We ran r2SCAN+rVV10 on Fe2AsI [P4mm] and found that its N(E) within ~0.4 eV of EF is 0.569 states/eV per atom, its spin polarization P close to the Fermi level is -10.98 % and its highest spin magnetic moment among all atomic sites is 2.728 μB. As measured, Cr2F5 (C2/c) has a = 7.753, b = 7.523, c = 7.448 Å (2 K, neutron powder diffraction, on the paper's own axes). When Cr2F5 [C2/c] is calculated with DFT (LDA), the lattice parameter along the a axis is 7.600 Å, the lattice parameter b is 7.234 Å and the unit-cell edge length c is 6.982 Å.